First-principles data

Q: What does DFT-r2SCAN give for Pt10PbGe [P-1, #2] (remark: without LO-TO splitting)?
A: The ω_max(Γ) is 208 cm^-1.

Task: estimate the DFT-PBEsol result for GaAg3 [Pm-3m, #221] (remark: without LO-TO splitting).
Answer: ω_max(Γ) 171 cm^-1

Q: What does DFT-PBEsol give for Ti2TaMo3 [P4mm, #99] (remark: without LO-TO splitting)?
A: The ω_max(Γ) is 269 cm^-1.

Task: estimate the DFT-r2SCAN result for Sr2ZrSnO6 [C2/m, #12] (remark: without LO-TO splitting).
Answer: ω_max(Γ) 787 cm^-1

Task: estimate the N12 result for Pd2InGa [P4/mmm] (remark: without LO-TO splitting).
Answer: ω_max(Γ) 176 cm^-1

Task: estimate the r²SCAN+D3(BJ) result for tetragonal scheelite bismuth vanadate [I41/a, #88] (ε_[001] = +1%, uniaxial) (remark: without LO-TO splitting).
Answer: ω_max(Γ) 829 cm^-1
In experiments on unstrained BiVO4 (C2/c), the highest zone-centre phonon is 831 cm⁻¹ (295 K, Raman scattering).

Q: What does PET-MAD-S 1.6 (machine-learned potential) give for Cs2AsF5 [I4mm] (remark: without LO-TO splitting)?
A: The ω_max(Γ) is 585 cm^-1.

Q: What does DFT-r2SCAN give for Zr2CoSi2 [C2/m, #12] (ε = -3% along [100], all other strain components zero) (remark: without LO-TO splitting)?
A: The ω_max(Γ) is 438 cm^-1.

Q: What does DFT-PBEsol give for ScIn2N3 [P-3m1, #164] (-1% equibiaxial strain in (0001)) (remark: without LO-TO splitting)?
A: The ω_max(Γ) is 597 cm^-1.

Q: What does PET-OMat-S (machine-learned potential) give for Ta8Au [I4/mmm, #139] (remark: without LO-TO splitting)?
A: The ω_max(Γ) is 170 cm^-1.

Q: What does MACE-MPA-0 (machine-learned potential) give for V2Cr3 [I4/mmm, #139] (+1% equibiaxial strain in (110)) (remark: without LO-TO splitting)?
A: The ω_max(Γ) is 307 cm^-1.

Task: estimate the DFT-r2SCAN result for Co2HfSi2 [I4/mmm, #139] (+2% equibiaxial strain in (110)) (remark: without LO-TO splitting).
Answer: ω_max(Γ) 498 cm^-1